crystal & symmetry & system & theory & remark & result & experiment \\
\hline
ZnCdHg₄Se₂Te₄ & C2, no. 5 & - & r2SCAN & - & formation energy per atom -0.3 eV atom⁻¹ & - \\
ZnTeSe₂ & C2/m, no. 12 & - & r2SCAN+D3(BJ) & - & volume 23 Å³/atom & - \\
Ni6Ga2Cd & C2/m & - & PBEsol & - & volume 12 Å³/atom & - \\
ordered Sn₀.₅Ge₁.₅O₃ & R3, no. 146 & - & optPBE-vdW & - & directional harmonic mean hole mass ⟨1/mh*⟩⁻¹ 1.219 m0 & - \\
CuAg₃Hg₂Si₂S₈ & P1, no. 1 & under 1 GPa & PBEsol & - & directional harmonic mean hole mass ⟨1/mh*⟩⁻¹ 0.502 m0 & - \\
C₁₈H₁₀Se₂ & P2₁/c, no. 14 & - & r2SCAN+D4 & without LO-TO splitting & highest-frequency Γ mode without LO–TO splitting 3203 cm⁻¹ & - \\
Na₃P & Pm3̄m, no. 221 & - & r2SCAN & - & volume 41 Å³/atom & Na3P (P63/mmc): volume 23.32 Å³/atom (165 K, diffraction) \\
FeNi5 & P4/mmm & +1% biaxial strain in the (001) plane & HSEsol & - & net magnetic moment μ 1.1 μB/atom & - \\
Sn₃Se₂Te & P2/m, no. 10 & - & PET-OMAD-S (machine-learned potential) & - & formation energy per atom -0.4 eV atom⁻¹ & - \\
BaAuCu₂ & R3̄m, no. 166 & - & PBEsol & - & formation energy per atom -0.2 eV atom⁻¹ & - \\
Sn₂O & P4₂/mnm, no. 136 & - & HSE06 & - & density of states N(E) averaged over approximately EF ± 0.2 eV 0.346 states/eV per atom & - \\
ordered Cs₁.₅Rb₀.₅Se & I4̄2d, no. 122 & - & HISS+SOC & - & calculated bandgap 2.8 eV & - \\
C₁₂H₁₀Br₂ZnN₂O₄ & P1̄, no. 2 & same cell size and shape as C₁₂H₁₀Cl₂ZnN₂O₄ & DD-RSH-CAM & - & calculated bandgap 4.7 eV & - \\
Lu₂IrCo & P4/mmm, no. 123 & under 10 GPa & LDA & - & net magnetic moment μ 0.0 μB/atom & - \\
BeCd₆S₇ & R3, no. 146 & - & PET-OMAD-S+D3(BJ) (machine-learned potential) & - & compression modulus 68 GPa & - \\
MnWCr₁₀ & P1̄, no. 2 & - & PBEsol & without LO-TO splitting & highest-frequency Γ mode without LO–TO splitting 350 cm⁻¹ & - \\